First-principles data

According to PET-OMat-S (machine-learned potential), SrMgZn2Ge2 (space group C2/m, #12) has a cell volume per atom of 21 Å³/atom.
According to PET-OMAD-S (machine-learned potential), ordered ScSb0.75As0.25 (space group Pm-3m, #221) has a cell volume per atom of 23 Å³/atom.
According to PET-OMAD-S (machine-learned potential), TaAs (space group I4_1md, #109) (at 8 GPa) has a cell volume per atom of 16 Å³/atom.
According to HSE12, MgZnSSe (space group Pmm2) (-1% biaxial strain in the (001) plane) has a cell volume per atom of 23 Å³/atom.
According to MACE-MPA-0 (machine-learned potential), Ti3Rh (space group Fm-3m, #225) (remark: not the ground state) has a cell volume per atom of 16 Å³/atom.
According to DFT-LDA, AgSbSn (space group Amm2) has a density of states N(E) averaged over approximately EF ± 0.2 eV of 0.399 states/eV per atom and a Fermi-surface average of vF of 9.338 10⁵ m/s.
At the HSE06 hybrid DFT level, AuCu4 (space group I4/m, #87) shows a ΔEf of 0.0 eV/atom.
According to HSE06 hybrid DFT, Ta4AuC2As (space group P-6m2, #187) has a cell volume per atom of 14 Å³/atom.
According to HSE06 hybrid DFT, Mg3Y6Al2In (space group Immm, #71) (sheared by +1.5% between the [010] and [001] axes) has a computed band gap of 0.0 eV.
According to rev-vdW-DF2, Zr2CoSi2 (space group C2/m, #12) (under uniaxial strain of -3% in the [100] direction, other dimensions fixed) has a computed band gap of 0.0 eV.
In the lab, Cu2O (cuprite, Pn-3m) at ambient pressure shows a highest zone-centre phonon of 605 cm⁻¹ (single crystal, infrared reflectance with Kramers-Kronig transformation). According to DFT (PBEsol), Cu2O (space group Pn-3m, #224) (at 4 GPa) (remark: without LO-TO splitting) has a highest Γ-point phonon frequency of 683 cm-1.
According to N12, LaPd2Al (space group Pmmn, #59) has a ΔEf of -0.8 eV/atom.